DFT results

- AlFeLa<sub>2</sub>O<sub>6</sub> (space group R-3, no. 148), (0001) in-plane biaxial strain of -1.5%: DFT-PBE (remark: not the ground state) net magnetic moment 0.50 μB per atom
- VW<sub>3</sub>S<sub>7</sub>Se (space group P3m1, no. 156), (0001) in-plane biaxial strain of -1.2%: PBE+D3(BJ) net magnetic moment 0.06 μB per atom
- lanthanum ferrite (LaFeO<sub>3</sub>) (space group Pm-3m, no. 221): DFT (r2SCAN) net magnetic moment 0.75 μB per atom [experiment: LaFeO3 (orthorhombic perovskite, Pnma): saturation moment per atom 0.0088 μB (single crystal, in a saturating field, weak ferromagnetic moment of canted antiferromagnet)]
- Ca2FeCoO6 (space group Fm-3m), on the lattice of Sr2FeCoO6: DFT (r2SCAN) net magnetic moment 0.60 μB per atom
- BaScMnO4 (space group Pnma): PBE+U net magnetic moment 0.00 μB per atom
- WTiV2O8 (space group Pm): RPBE net magnetic moment 0.27 μB per atom
- VTiNb<sub>2</sub>O<sub>8</sub> (space group Cm, no. 8): DFT-PBE net magnetic moment 0.19 μB per atom
- CeLaCo2Si2 (space group P4mm), +0.5% biaxial strain in the (001) plane: DFT-PBE net magnetic moment 0.24 μB per atom
- NiPdCoFe (space group Pmmm, no. 47): DFT-PBEsol net magnetic moment 1.38 μB per atom [experiment: NiPdCoFe (alloy, Fm-3m): saturation moment per atom 1.453 μB (50 K, isothermal magnetization)]
- ordered Ba<sub>0.5</sub>Ca<sub>0.5</sub>CrO<sub>3</sub> (space group P4/mmm, no. 123), magnetic ordering: ferromagnetic: DFT-PBE net magnetic moment 0.40 μB per atom
- cobalt (Co) (space group Fm-3m, no. 225): DFT (r2SCAN) net magnetic moment 1.86 μB per atom [experiment: saturation moment per atom 1.7 μB (fcc, bulk phase value)]
- SnFeAgO<sub>4</sub> (space group Pmc2<sub>1</sub>, no. 26): DFT (r2SCAN) net magnetic moment 0.00 μB per atom
- AgCuNiBi (space group F-43m), on the lattice of AgCuNiSn: DFT (LDA) net magnetic moment 0.00 μB per atom
- NiO (space group Fm-3m), +1.6% biaxial strain in the (110) plane: DFT (r2SCAN) (remark: not the ground state) net magnetic moment 1.00 μB per atom
- cobalt aluminide (CoAl) (space group R-3m, no. 166): LDA (VWN) net magnetic moment 0.18 μB per atom
- Co<sub>4</sub>Y<sub>2</sub>Ba<sub>6</sub>O<sub>15</sub> (space group C2, no. 5): DFT (r2SCAN) net magnetic moment 0.00 μB per atom